Computed values

According to PET-OMAD-S (machine-learned potential), B2 NiAl (space group Pm-3m) has a Poisson's ratio (Hill average) of 0.325, a longitudinal speed of sound in a polycrystal of 6.262 km/s, a transverse speed of sound in a polycrystal of 3.186 km/s and an elastic Debye temperature of 467.8 K. When it is measured, the Poisson's ratio is 0.307. At the r2SCAN level, hcp yttrium (space group P6$_{3}$/mmc) (+0.75% (11$\bar{2}$0) biaxial strain) shows an electron-phonon coupling constant λ of 0.715 and an electrons' mean free path at 300 K of 1.927 nm. Experiment gives unstrained Y (α, P63/mmc) an electron–phonon coupling constant of 0.3.